Calculated properties

* rock-salt TiC (Fm-3m): PW91 (remark: without LO-TO splitting) highest zone-center phonon frequency 511 cm-1
* NiAs2 (Fm-3m): GGA-PBE formation energy -0.13 eV/atom
* Bi4 Br1 N1 O4 (C2/m), ε = -4.5% along [010], all other strain components zero: GGA-PBEsol mean distance to the nearest neighbour 2.292 Å, shortest distance from O to its first shell of neighbours 2.169 Å, longest distance from O to its first shell of neighbours 2.437 Å
* Hf4VN5 (R-3m), on the lattice of Ti4VN5: GGA-PBEsol density of states within about 0.2 eV of the Fermi level 0.324 states/eV per atom
* ordered Sc0.5Al0.5N (Pna2_1), (100)-plane biaxial strain: -2.25%: DFT-LDA mean electron effective mass 0.93 m_e
* ordered RbCl0.5Br0.5 (P4/mmm), (001)-plane biaxial strain: +3%: GGA-PBE lattice constant a 4.221 Å, lattice constant c 8.153 Å, density 3.273 g/cm³, mean distance to the nearest neighbour 3.597 Å, shortest distance from Cl to its first shell of neighbours 3.579 Å, longest distance from Cl to its first shell of neighbours 3.579 Å
* Ag2Pb3 (P-3m1): PBE+D3(BJ) (remark: without LO-TO splitting) highest zone-center phonon frequency 104 cm-1
* Ba4Nb2O9 (P63/m), +0.8% biaxial strain in the (0001) plane: GGA-PBEsol lattice constant a 6.101 Å, lattice constant c 16.38 Å, density 5.531 g/cm³, mean distance to the nearest neighbour 2.150 Å, shortest distance from O to its first shell of neighbours 1.889 Å, longest distance from O to its first shell of neighbours 2.159 Å
* TiMoN2 (P-6m2): MACE-MPA-0 (machine-learned potential) formation energy -0.97 eV/atom
* Bi1 Sb3 Te6, two-dimensional (2D) nanosheet: PBEsol+D3(BJ) ionization energy 5.04 eV
* O2 Sn1 (P3_221): GGA-PBEsol volume 16.5 Å³/atom; vs measured: O2 Sn1 (P42/mnm): volume = 11.92 Å³/atom (diffraction)
* ordered Mg0.6Zn0.4O (C2/m), uniaxial strain ∥ [001]: +1.5%: SevenNet-l3i5 (machine-learned potential) volume 9.9 Å³/atom
* Al2 As2 Sc2 Ta1 V1 (Pm), external pressure of 1.5 GPa: MACE-MPA-0 (machine-learned potential) volume 17.0 Å³/atom
* AuHgPb8 (C222), -3% biaxial strain in the (010) plane: GGA-PBE computed band gap 0.00 eV
* LN-type ZnSnO3: SevenNet-l3i5 (machine-learned potential) energy relative to the C2/m structure -15.38 meV/atom
* Mg1 Pb1 S2 (R3m): r2SCAN+rVV10 computed band gap 1.44 eV